{"compound": "hexagonal close-packed Zn", "system": "under biaxial strain of +0.75% in the (11-20) plane", "measured": "unstrained Zn (P63/mmc): volume 15.21 Å³/atom (diffraction)", "method": "vdW-DF", "cell volume per atom [Å³ per atom]": 15.5}
{"compound": "antifluorite Na2Se", "method": "PBEsol+SOC", "electron effective mass [m_0]": 0.23}
{"compound": "WSTe", "system": "sheet, ε_biax = +0.5% in plane", "method": "DFT-PBEsol", "energy difference ΔE with respect to the unstrained lattice [meV per atom]": 0.519, "average in-plane stress σ2D (+ tensile, − compressive) [N/m]": 0.726}
{"compound": "t-Te", "measured": "highest zone-centre phonon 142 cm⁻¹ (Raman)", "method": "PET-MAD-S 1.6+D3(BJ) (machine-learned potential)", "remark": "without LO-TO splitting", "ω_max(Γ) [cm-1]": 136}
{"compound": "GeSi3O8", "space_group": "C2", "system": "lattice fixed to that of SnSi3O8", "method": "DFT (LDA)", "⟨dNN⟩ [Å]": 1.623, "⟨d⟩ from the Ge site to its 4 NNs [Å]": 1.732}
{"compound": "TiW", "space_group": "P4/mmm", "method": "DFT-r2SCAN", "mean density of states in a window of roughly ±0.2 eV centred on EF [states/eV per atom]": 0.812, "mean carrier speed at the Fermi energy [10⁵ m/s]": 5.333, "spin polarisation of the electronic states near the Fermi level [%]": 1.11, "max. atomic spin moment ms [μ_B]": 0.697}
{"compound": "CuTe", "space_group": "Fm-3m", "measured": "CuTe (Pmmn): formation enthalpy -23.5 kJ/mol, or -0.122 eV per atom (give or take 0.016, at 298 K, from the electromotive force of cells)", "method": "MS2", "remark": "doubtful: it includes the strain energy of another functional's geometry", "formation energy [eV/atom]": 0.00}
{"compound": "ZrGeSi2O8", "space_group": "P2/m", "system": "(100)-plane biaxial strain: +2%, cell clamped out of plane", "method": "DFT-r2SCAN", "calculated bandgap [eV]": 1.98}
{"compound": "modified spinel Mg2SiO4", "measured": "Mg2SiO4 (forsterite, Pnma): band gap 8.7 eV (300 K, normal-incidence specular reflectance)", "method": "HSE06@PBE", "calculated Eg (direct) [eV]": 6.624}
{"compound": "LiFeS2", "space_group": "C2/m", "method": "DFT-PBE", "max. atomic spin moment ms [μ_B]": 0.962}
{"compound": "Al2InN3", "space_group": "Immm", "system": "on the lattice of Sc2InN3", "method": "DFT-PBEsol", "⟨dNN⟩ [Å]": 2.150, "⟨d⟩ from the Al site to its 6 NNs [Å]": 2.227}
{"compound": "Mg3CuCl8", "system": "sheet, ε_biax = +0.8% in plane", "method": "DFT-PBEsol", "magnetic moment [μ_B/atom]": 0.08}